Within PET-OMAD-S (machine-learned potential), 4H-SiC [P63mc] (at 5 GPa) is found to have a V/N of 10 Å³ per atom. Measurements on SiC (R3m) at ambient pressure find a volume of 10.33 Å³/atom (diffraction).
orthorhombic Nb4CN3 [Fmm2, orthorhombic] was studied in DFT-PBEsol, where its V/N equals 11 Å³ per atom.
Within TM, Au2InGaSe2Te2 [C2] (remark: doubtful: it includes the strain energy of another functional's geometry) is found to have a formation energy from the elements of -0.1 eV per atom.
rhombohedral Ge2BiSbSe5 [R3m, rhombohedral] was studied in DFT-HSE06, where its calculated band-gap energy equals 0.2 eV.
Within MACE-MPA-0 (machine-learned potential), trigonal InGa2AsSb2 [P3m1, trigonal] (-4.5% biaxial strain in (10-10), no Poisson relaxation) is found to have a strain energy E_s of 46.70 meV/atom and an average in-plane normal stress (+ tensile, − compressive) of -6.060 GPa.
orthorhombic TiWAl [Cmcm, orthorhombic] was studied in DFT-PBEsol, where its isotropic aggregate V_P equals 5.419 km/s, its polycrystalline shear wave velocity equals 2.819 km/s and its Debye characteristic temperature from elastic data equals 377.4 K.
orthorhombic V2CN [Amm2, orthorhombic] was studied in DFT-PBEsol, where its electron-phonon resistivity at 300 K equals 48 micro-ohm cm.
Within DFT (LDA), tetragonal indium arsenate (InAsO4) [I41/amd, tetragonal] is found to have a lowest Γ-point phonon frequency excluding acoustic modes (imaginary reported as negative) of 44.21 cm-1.
Within MS-PBEl, hexagonal MnAu5 [P-62m, hexagonal] (remark: doubtful: it includes the strain energy of another functional's geometry) is found to have a formation energy from the elements of -0.1 eV per atom.
trigonal Cd9InSb2 [P-3m1, trigonal] was studied in DFT-r2SCAN, where its V/N equals 24 Å³ per atom.
cubic CuAt [F-43m, cubic] was studied in SOGGA (remark: without LO-TO splitting), where its highest optical phonon frequency at Γ equals 133 cm-1.
Within DFT-PBEsol, tetragonal dizirconium silicide (Zr2Si) [I4/mcm, tetragonal] (under biaxial strain of -1.6% in the (001) plane) is found to have a V/N of 18 Å³ per atom. When unstrained Zr2Si (I4/mcm) is measured, the volume is 19.29 Å³/atom (diffraction).